Benchmark for RbLuS2 (R-3m)

Volume: experiment: 26.25 Å³/atom (293 K, diffraction) | calculated: PBE 26.58 Å³/atom; revPBE+D3(BJ) 25.47 Å³/atom; PBEsol 25.32 Å³/atom; r2SCAN+rVV10 25.69 Å³/atom; PET-OMAD-S (machine-learned potential) 25.43 Å³/atom; r²SCAN 26.13 Å³/atom; optB88-vdW 26.22 Å³/atom; LDA 24.31 Å³/atom; PET-MAD-S 1.6 (machine-learned potential) 25.98 Å³/atom
Lattice constant c: experiment: 22.838 Å (X-ray diffraction); 22.818 Å (diffraction) | calculated: r²SCAN 22.92 Å; PBEsol 22.65 Å; PBE 23 Å
Lattice constant a: experiment: 3.991 Å (X-ray diffraction); 3.973 Å (diffraction) | calculated: r²SCAN 3.979 Å; PBEsol 3.936 Å; PBE 4.004 Å